Simulation summary

At the r2SCAN meta-GGA level, HgCl in I4/mmm, #139 (remark: without LO-TO splitting) shows a highest zone-center phonon of 270 cm⁻¹. In experiments on HgCl (I4/mmm), the highest zone-centre phonon is 270 cm⁻¹ (A1g symmetric Hg-Cl stretch, Raman).

According to PBE0, AlSb in F-43m (remark: without LO-TO splitting) has a highest zone-center phonon of 321 cm⁻¹. Experiment gives AlSb (F-43m) a highest zone-centre phonon of 319 cm⁻¹ (infrared reststrahlen reflectivity).

According to HSE06 hybrid DFT, EuF2 in Fm-3m (remark: without LO-TO splitting) has a highest zone-center phonon of 276 cm⁻¹.

At the MS2 level, KLuW2O8 in C2/c (remark: without LO-TO splitting) shows a highest zone-center phonon of 939 cm⁻¹.